DFT results

According to DFT-HSE06, NaBeP in P63/mmc has a volume of 17.1 Å³ per atom.
According to DFT-r2SCAN, ordered In0.5GaAl0.5O3 in No. 15 has a volume of 11.0 Å³ per atom.
According to DFT-r2SCAN, Al3B3N3SbP2 in P31m has a volume of 12.3 Å³ per atom.
At the DFT-HSE06 level, GaB2P3 in No. 44 shows a volume of 14.1 Å³ per atom.
At the DFT-r2SCAN level, ordered BaCuCrTe2.5S0.5 in No. 6 shows a volume of 27.5 Å³ per atom.
At the MACE-MPA-0 (machine-learned potential) level, TaNbAu in No. 46 shows a volume of 18.4 Å³ per atom.
At the DFT-PBEsol level, L12 HfIr3 shows a volume of 15.1 Å³ per atom. In the lab, it shows a volume of 15.23 Å³/atom (diffraction).
According to HSE06+D3(BJ), TaSe2 (tantalum(IV) selenide) in No. 166 has a volume of 20.7 Å³ per atom. Measurements on TaSe2 (P63/mmc) find a volume of 21.67 Å³/atom (diffraction).
According to MACE-MPA-0 (machine-learned potential), Mn3V9Si4 in No. 221 has a volume of 12.3 Å³ per atom.
At the PET-OMat-S (machine-learned potential) level, YZr2Zn in No. 99 shows a volume of 23.0 Å³ per atom.
According to DFT-r2SCAN, ordered Hf0.5Ti1.5CN in No. 160 has a volume of 10.4 Å³ per atom.
At the HSE12 level, ordered ZrHf2Se0.5S0.5 in No. 38 shows a volume of 19.6 Å³ per atom.
According to r2SCAN+D3(BJ), MgZr3N4 in No. 139 has a volume of 11.5 Å³ per atom.
According to r2SCAN+SOC, Ti3W4 in No. 166 has a volume of 16.0 Å³ per atom.
According to SevenNet-l3i5+D3(BJ) (machine-learned potential), Rb2KRhF6 in Fm-3m has a volume of 18.1 Å³ per atom. When it is measured, the volume is 17.48 Å³/atom (diffraction).
According to rVV10, Sn2PtS6 in C2/m has a volume of 22.1 Å³ per atom.